{"compound": "WMoN2", "space_group": "C2/m", "system": "+0.8% uniaxial strain along [010]", "method": "PET-MAD-S 1.6 (machine-learned potential)", "atomic volume [A^3/atom]": 10.0}
{"compound": "ZnSiS3", "space_group": "R3c, No. 161", "system": "+2% [0001] uniaxial strain", "method": "DFT (PBE)", "atomic volume [A^3/atom]": 17.6}
{"compound": "HfWAlC", "space_group": "P-6m2, No. 187", "system": "at 8 GPa", "method": "DFT (PBEsol)", "atomic volume [A^3/atom]": 13.9}
{"compound": "Ge2Ga2O5", "space_group": "P-3m1, No. 164", "system": "at 0.5 GPa", "method": "rev-vdW-DF2", "atomic volume [A^3/atom]": 11.8}
{"compound": "Pb2In2Se5", "space_group": "P-3m1, No. 164", "method": "DFT-LDA", "atomic volume [A^3/atom]": 25.4}
{"compound": "ScInO3", "space_group": "R3c", "method": "DFT (PBEsol)", "atomic volume [A^3/atom]": 12.2}
{"compound": "Ba2RuTaO6", "space_group": "P4/mmm, No. 123", "method": "DFT (PBE)", "atomic volume [A^3/atom]": 13.7}
{"compound": "InSn", "space_group": "Cmme, No. 67", "system": "at 1 GPa", "method": "r2SCAN meta-GGA", "atomic volume [A^3/atom]": 26.4}
{"compound": "zinc-blende indium phosphide", "space_group": "F-43m, No. 216", "system": "(110) biaxial strain, ε = -1.2%", "expt.": "unstrained InP (F-43m): volume = 25.27 Å³/atom (diffraction)", "method": "GFN1-xTB (tight binding)", "atomic volume [A^3/atom]": 26.3}
{"compound": "KNbO3", "space_group": "Pm-3m", "system": "+0.75% biaxial strain in the (001) plane", "expt.": "unstrained KNbO3 (P4mm): volume = 12.98 Å³/atom (diffraction)", "method": "PET-OMAD-S (machine-learned potential)", "atomic volume [A^3/atom]": 12.8}
{"compound": "cubic diamond (carbon)", "system": "-0.5% [110] uniaxial strain", "expt.": "unstrained C (Fd-3m): volume = 5.67 Å³/atom (303 K, diffraction)", "method": "r2SCAN meta-GGA", "atomic volume [A^3/atom]": 5.6}
{"compound": "pyrochlore La2Ti2O7", "space_group": "Fd-3m", "system": "+1% uniaxial strain along [110]", "expt.": "unstrained La2Ti2O7 (P21): volume = 12.65 Å³/atom (diffraction)", "method": "DFT (PBEsol)", "atomic volume [A^3/atom]": 12.7}
{"compound": "Cu2SSe", "space_group": "P3m1", "system": "-0.5% uniaxial strain along [11-20]", "method": "rev-vdW-DF2", "atomic volume [A^3/atom]": 18.4}
{"compound": "CuNi4FeS8", "space_group": "F-43m, No. 216", "system": "+1% [111] uniaxial strain", "method": "PET-OMAD-S (machine-learned potential)", "atomic volume [A^3/atom]": 14.5}
{"compound": "GaAl2N2As", "space_group": "Imm2", "method": "MACE-MPA-0 (machine-learned potential)", "atomic volume [A^3/atom]": 13.9}
{"compound": "rock-salt LaTe", "space_group": "Fm-3m", "system": "+1.5% biaxial strain in the (110) plane", "expt.": "unstrained LaTe (Fm-3m): volume = 33.32 Å³/atom (diffraction)", "method": "DFT (PBEsol)", "atomic volume [A^3/atom]": 33.1}
{"compound": "ordered Ba0.5Sr0.5ZrS3", "space_group": "P-6m2, No. 187", "method": "DFT (PBEsol)", "atomic volume [A^3/atom]": 24.0}
{"compound": "GaScAl2O6", "space_group": "I-42m, No. 121", "method": "DFT (PBEsol)", "atomic volume [A^3/atom]": 9.3}
{"compound": "AlB5P6", "space_group": "Amm2, No. 38", "system": "at 6 GPa", "method": "GFN1-xTB (tight binding)", "atomic volume [A^3/atom]": 14.8}
{"compound": "TiW", "space_group": "P21/m", "method": "EAM (force field)", "atomic volume [A^3/atom]": 16.9}
{"compound": "In2PAs", "space_group": "P3m1", "method": "DFT (PBEsol)", "atomic volume [A^3/atom]": 26.8}
{"compound": "dhcp aluminum", "expt.": "Al (Fm-3m): volume = 16.41 Å³/atom (diffraction)", "method": "SevenNet-0 (machine-learned potential)", "atomic volume [A^3/atom]": 16.5}
{"compound": "CoW", "space_group": "Pmma, No. 51", "method": "RPBE", "atomic volume [A^3/atom]": 13.3}
{"compound": "ordered Ba0.5Sr0.5TiO3", "space_group": "P4/mmm, No. 123", "system": "(110) biaxial strain, ε = -1.5%", "method": "DFT (PBEsol)", "atomic volume [A^3/atom]": 12.0}
{"compound": "WC-type NbN", "space_group": "P-6m2", "system": "-1.2% biaxial strain in the (10-10) plane", "expt.": "unstrained NbN (P-6m2): volume = 10.44 Å³/atom (diffraction)", "method": "DFT (PBEsol)", "atomic volume [A^3/atom]": 10.5}
{"compound": "In2GeSiO7", "space_group": "Cm, No. 8", "system": "(001) biaxial strain, ε = -1.5%", "method": "MACE-MPA-0 (machine-learned potential)", "atomic volume [A^3/atom]": 12.8}
{"compound": "ZrTaTi2Si4", "space_group": "Fmmm, No. 69", "method": "PET-MAD-S 1.6 (machine-learned potential)", "atomic volume [A^3/atom]": 15.7}
{"compound": "titanium dioxide (TiO2)", "space_group": "P6222, No. 180", "expt.": "TiO2 (P42/mnm): volume = 10.38 Å³/atom (diffraction)", "method": "PET-MAD-S 1.6 (machine-learned potential)", "atomic volume [A^3/atom]": 19.7}
{"compound": "ordered SnSe0.5Te0.5", "space_group": "R-3m, No. 166", "method": "DFT (PBEsol)", "atomic volume [A^3/atom]": 28.6}
{"compound": "LuLaRu6Si4", "space_group": "P6/mmm, No. 191", "system": "at 1.5 GPa", "method": "PET-OMAD-S (machine-learned potential)", "atomic volume [A^3/atom]": 15.8}
{"compound": "InGa2N3", "space_group": "Cm, No. 8", "system": "Cm site ordering, fraction of unlike pairs = 50%", "method": "PET-OMAD-S (machine-learned potential)", "atomic volume [A^3/atom]": 12.7}
{"compound": "CaAgAs", "space_group": "P63/mmc, No. 194", "expt.": "CaAgAs (P-62m): volume = 21.32 Å³/atom (diffraction)", "method": "DFT (PBEsol)", "atomic volume [A^3/atom]": 21.6}